With PBE, we obtain for NaBiZrTiO6 (Cm) a static ε_r of 18.8. Experimentally, NaBiZrTiO6 (alloy, R3c) has a static permittivity of 274 (295 K, LCR meter).

With PBE, we obtain for CoFe (P2_1/m) a ΔE_f of -0.02 eV atom⁻¹.

Calculations on a (100)-oriented surface of lanthanum silver oxysulfide (P4/nmm) (4.1 Å film) with PBEsol yield an electron affinity (EA) of 3.11 eV.

With PBEsol, we obtain for Si7C (P-43m) a speed of sound (longitudinal, polycrystalline) of 8.997 km/s, a transverse wave speed c_T in a polycrystalline solid of 5.269 km/s and a Debye temperature Θ_D from the average sound velocity of 673.3 K.

Calculations on a (0001)-oriented surface of quartz-type germania (17.1 Å film) with PBEsol yield a distance between the top and bottom atomic planes of the slab of 14.61 Å.

Calculations on a sheet of InSbTe3 (R3m) (3 layers) with PBE+D3(BJ) yield an average nearest-neighbour interatomic distance of 2.973 Å, a vertical distance between the top and bottom atoms of 26.69 Å and an average spacing between neighboring layers of 9.797 Å.

With PBEsol, we obtain for Sb substituting for Si in Mg2GeSiN4 (P21) (1 in 4) a substitution energy E_sub of 5.96 eV.

Calculations on an O atom occupying a N lattice site (ON) (next to 2 Ti and 4 Zr) in Zr4TiCN4 (Immm) (25% O) with PBEsol yield a DOS within ~0.4 eV of E_F of 0.395 states/eV per atom.

With LDA, we obtain for tellurium-I a cell volume per atom of 30.9 A^3/atom. Experimentally, it has a volume of 33.94 Å³/atom (diffraction).

With PBEsol, we obtain for ZnHgSSe (Pmm2) (under +3% of biaxial strain in the (001) plane ({001} on the underlying tetragonal axes)) a calculated energy separation between the highest filled and lowest empty states of 0.107 eV.

Calculations on the (100) surface of TiGaSb (Fdd2) (6.7 Å film) with LDA yield a vacuum work function of 4.40 eV.

Calculations on a neutral Mo vacancy defect (VMo) in lead molybdate (C2/c) (24-atom cell) with PBEsol yield a calculated largest eigenvalue gap in the neighborhood of the Fermi level of 0.476 eV and a calculated energy separation between the highest filled and lowest empty states of 0.445 eV.